We ran DFT-r2SCAN on Mo2ZnO4 (C2/c, no. 15) and found that its shear elastic modulus is 77 GPa and its Young modulus is 203 GPa. We ran DFT-r2SCAN on Na2Rb (P63/mmc, no. 194) and found that its bulk modulus is 5 GPa. We ran the study of doping limits (r²SCAN, against HSE06's band edges) on GeSi9 (R3m, no. 160) and found that its p-type doping limit above the VBM is -1.42 eV and its upper limit of the Fermi level under n-type doping, measured down from the CBM is -1.14 eV. We ran r²SCAN+rVV10 on GaScTeO6 (P321, no. 150) and found that its enthalpy of formation is -2.25 eV per atom. When HgB4Se4 (P-3m1, no. 164) is calculated with DFT-HSE06, the computed E_g (direct) is 1.36 eV and the computed band gap including spin-orbit coupling is 0.65 eV. We ran DFT-PBEsol on Ti4Cd4InB6 (P3m1) and found that its enthalpy of formation is -0.68 eV per atom. We ran r²SCAN+U on V4TiMnO14 (P-1, no. 2) and found that its bulk modulus is 31 GPa. We ran r²SCAN+U on TiHfO4 (Pmma, no. 51) and found that its enthalpy of formation is -3.56 eV per atom. In the lab, TiHfO4 (orthorhombic alpha-PbO2 type, disordered, Pbcn) shows a formation enthalpy of -2034 kJ/mol (powder, 298 K, oxide-melt solution calorimetry with tabulated oxide enthalpies). We ran DFT-r2SCAN on the (021) surface of LaCaGe3 (Fmmm, no. 69) and found that its γ_surf is 0.78 J/m². We ran DFT-r2SCAN on NbTa2C3 (Cmcm, no. 63) and found that its volume per atom is 11.1 Å³ per atom. When Cu2AgK2SeS2 (Cmcm, no. 63) is calculated with r²SCAN+rVV10, the total magnetic moment per atom is 0.00 μB per atom. When the (0001) surface of α-Co (P63/mmc, no. 194) is calculated with DFT-r2SCAN, the E_vac − E_F is 5.00 eV. When it is measured, the work function is 5.2 eV (single crystal, (0001) face, angle-resolved photoemission).